Simulation summary

Formula & Space group & System & Theory & Remark & Result & expt. \\
\hline
cubic ZrO$_{2}$ & Fm-3m & - & PET-OMat-S (machine-learned potential) & - & minimum optical phonon frequency ω$_{min}$ at the Γ point (imaginary modes negative) 224.2 1/cm & - \\
Sr$_{3}$HfTiO$_{7}$ & I4mm & - & DFT-LDA & - & effective mass of electrons 0.65 m0 & - \\
Nd$_{2}$O$_{3}$ & P-3m1 & - & SevenNet-0 (machine-learned potential) & - & volume 16 Å³ per atom & Nd2O3 (P321): volume 15.35 Å³/atom (diffraction) \\
Li$_{8}$SnO$_{6}$ & R-3 & P = 9 GPa & WC & doubtful & harmonic average of the effective mass of holes over crystal directions 1.361 m0 & - \\
Au$_{3}$CuSn$_{4}$ & P2/m & - & PET-OMat-S (machine-learned potential) & without LO-TO splitting & highest optical phonon frequency at Γ 182 1/cm & - \\
PbSiCSe & R3m & P = 2 GPa & RPBE & - & calculated minimum direct band gap 0.694 eV & - \\
MoO3 & - & sheet, +3% biaxial strain in its plane & rSCAN & - & electron affinity χ 6.7 eV & - \\
AuIn & Cm & - & WC & - & electronic density of states near the Fermi level (within about 0.2 eV) 0.368 states/eV per atom & - \\
Pb3ZrTi2O9 & Cm & +0.5% biaxial strain in the (001) plane & PET-MAD-S 1.6 (machine-learned potential) & - & volume 13 Å³ per atom & - \\
Mo$_{2}$S$_{3}$ & P2$_{1}$/m & -1.2% (100) biaxial strain & PET-OMat-S (machine-learned potential) & - & volume 16 Å³ per atom & unstrained Mo2S3 (P21/m): volume 16.48 Å³/atom (diffraction) \\
AlB$_{4}$N$_{5}$ & R3m & - & PET-MAD-S 1.6 (machine-learned potential) & - & isotropic shear modulus μ (Hill approximation) 241.2 GPa; E$_{Hill}$ 574.9 GPa; stiffness matrix element C11 673.8 GPa; stiffness matrix element C12 130.8 GPa; stiffness matrix element C13 80.59 GPa; stiffness matrix element C33 876.3 GPa & - \\
Sn$_{5}$Si$_{7}$ & Cm & - & DFT-LDA & - & electronic density of states near the Fermi level (within about 0.4 eV) 0.093 states/eV per atom & - \\
SnGe$_{7}$ & Cm & +2.25% shear, axes [010] and [100] & TPSS & - & electronic density of states near the Fermi level (within about 0.2 eV) 0.037 states/eV per atom; E(ε) − E(0) 1.310 meV/atom; shear stress σ$_{s}$ 0.737 GPa & - \\
1T-HfS$_{2}$ & P-3m1 & - & GW (G0W0@PBE) & - & calculated electronic band gap 1.7 eV & band gap 2.0 eV (indirect) \\
SrTaP$_{2}$Cl & Ima2 & +1.2% (001) biaxial strain & GGA-PBEsol & doubtful & electronic density of states near the Fermi level (within about 0.2 eV) 0.157 states/eV per atom & - \\
Ca$_{2}$FeMoSb$_{4}$ & P-4m2 & P = 6 GPa & GGA-PBE & - & electronic density of states near the Fermi level (within about 0.2 eV) 0.508 states/eV per atom; spin polarisation in the vicinity of the Fermi level -9.31 %; max. atomic spin moment m$_{s}$ 2.291 μB & - \\
Ni$_{2}$Ag$_{3}$Cu$_{2}$Ga & Pmmm & -3% (001) biaxial strain & DFT-LDA & - & calculated electronic band gap 0.0 eV & - \\
NaNiV$_{2}$O$_{7}$ & P2/c & - & PBE+U & - & E$_{f}$ -2.0 eV/atom & - \\
SnSiO4 & F-43m & at 1.5 GPa & GGA-PBEsol & - & effective mass of electrons 0.49 m0 & - \\
InAlAs$_{2}$ & R3m & P = 8 GPa & GW (G0W0@PBEsol) & - & calculated minimum direct band gap 1.956 eV & - \\
SnSbCl & P3m1 & - & rVV10 & - & volume 32 Å³ per atom & - \\
MnCl$_{2}$ & C2/m & +4.5% shear, axes [010] and [100] & r²SCAN & - & max. atomic spin moment m$_{s}$ 4.412 μB & - \\
Pb$_{2}$CaCl$_{6}$ & I4/mmm & - & HSE06@PBE & - & calculated electronic band gap 3.7 eV & - \\
Ti2Nb2VN5 & R3m & +1.5% biaxial strain in the (0001) plane, other dimensions held & MACE-MPA-0 (machine-learned potential) & - & E(ε) − E(0) 8.012 meV/atom; average of the two in-plane principal stresses (tension taken as positive) 8.330 GPa & - \\
MgPbF$_{6}$ & P4/mmm & - & LDA+U & doubtful & electronic density of states near the Fermi level (within about 0.2 eV) 0.439 states/eV per atom & - \\
W$_{7}$Mo & P-4m2 & uniaxially strained by +3% along [110], zero transverse strain & r²SCAN & - & electronic density of states near the Fermi level (within about 0.2 eV) 0.322 states/eV per atom; E(ε) − E(0) 20.41 meV/atom; applied uniaxial stress (σ > 0 for tension) 13.09 GPa & - \\
Cu & Fm-3m & - & GFN1-xTB (tight binding) & - & volume 14 Å³ per atom & volume 11.60 Å³/atom (diffraction) \\
VZr$_{2}$Se$_{6}$ & P-3m1 & - & r²SCAN+rVV10 & - & electronic density of states near the Fermi level (within about 0.2 eV) 0.282 states/eV per atom; spin polarisation in the vicinity of the Fermi level 69.56 %; max. atomic spin moment m$_{s}$ 1.497 μB & - \\
CdFe$_{2}$O$_{4}$ & I4$_{1}$/amd & +3% shear, axes [110] and [001] & GGA-PBEsol & - & magnetization M 0.0 μB per atom & - \\
ZrHg$_{3}$ & Pm-3m & - & optB88-vdW & - & electronic density of states near the Fermi level (within about 0.2 eV) 0.812 states/eV per atom & - \\
ThZr$_{2}$O$_{6}$ & C2/m & - & r²SCAN & - & density ρ 6.403 g cm⁻³; ⟨d$_{NN}$⟩ 2.067 Å; lattice parameter along the a axis 10.69 Å; cell parameter along the b axis 3.953 Å; lattice parameter c 7.244 Å; angle between the a and c axes of the conventional cell 120.1 ° & - \\
Ti$_{2}$S$_{3}$Te & P3m1 & with the lattice vectors of Mo$_{2}$S$_{3}$Te & vdW-DF-cx & - & max. atomic spin moment m$_{s}$ 0.006 μB & - \\